DFT results

Task: estimate the LDA (VWN) result for a freestanding sheet of TiVS4 (P2/m) (1L) (remark: doubtful).
Answer: maximum atom-resolved spin moment 0.006 Bohr magnetons

Task: estimate the AM05 result for KLiMnO2 (C2/m).
Answer: maximum atom-resolved spin moment 4.195 Bohr magnetons

Task: estimate the HSE06 result for a freestanding sheet of TiVTe4 (P2/m) (2-layer stack).
Answer: maximum atom-resolved spin moment 1.766 Bohr magnetons

Task: estimate the PBE+U result for NiO (R-3m).
Answer: maximum atom-resolved spin moment 1.620 Bohr magnetons
In experiments on it, the ordered moment is 2 μB (rhombohedral, for Ni, neutron diffraction).

Q: What does HSE06 give for a (010)-oriented surface of TiRuO4 (Cmmm) (13.3 Å thick film)?
A: The maximum atom-resolved spin moment is 1.174 Bohr magnetons.

Q: What does r2SCAN give for In substituting for Si (In_Si) (site 2 of 2) in LaSi2NbO8 (I-4m2) (substitution level 1/8)?
A: The maximum atom-resolved spin moment is 0.064 Bohr magnetons.

Task: estimate the mBJ result for Si substituting for P (Si_P) in AlBP2 (P-4m2) (substitution level 1/16).
Answer: maximum atom-resolved spin moment 0.170 Bohr magnetons

Q: What does PBEsol give for a sheet of GeCrTe3?
A: The maximum atom-resolved spin moment is 2.877 Bohr magnetons.

Task: estimate the r2SCAN+rVV10 result for LiNbO3-type ScFeO3.
Answer: maximum atom-resolved spin moment 3.984 Bohr magnetons
Experiment gives it an ordered moment of 3.71 μB (for Fe, roughly, at 5 K).

Task: estimate the AM05 result for a sheet of Re2CrMoO12 (remark: doubtful: differences from other cells or methods may come from unequal k-meshes, smearings or other settings).
Answer: maximum atom-resolved spin moment 0.408 Bohr magnetons

Q: What does PBEsol give for a (001)-oriented surface of CoIr2 (C2/c) (6.5 Å thick film) (remark: doubtful)?
A: The maximum atom-resolved spin moment is 1.475 Bohr magnetons.

Task: estimate the PBE result for BaSr3Mn4O12 (P-6m2) (remark: not the ground state).
Answer: maximum atom-resolved spin moment 2.695 Bohr magnetons

Task: estimate the PBEsol result for a (001)-oriented surface of epsilon-FeSi (11.1 Å thick film).
Answer: maximum atom-resolved spin moment 1.551 Bohr magnetons

Task: estimate the PBE result for a neutral Ti vacancy (5-fold site) in TiO2(B) (C2/m) (36-atom cell).
Answer: maximum atom-resolved spin moment 0.365 Bohr magnetons

Q: What does r2SCAN give for a freestanding sheet of Cr2ICl2Br3?
A: The maximum atom-resolved spin moment is 3.047 Bohr magnetons.

Task: estimate the r2SCAN+rVV10 result for molysite (FeCl3) (R-3) (remark: not the ground state).
Answer: maximum atom-resolved spin moment 3.992 Bohr magnetons
Experiment gives FeCl3 (R-3) an ordered moment of 4.3 μB (for Fe, 4.2 K, neutron diffraction).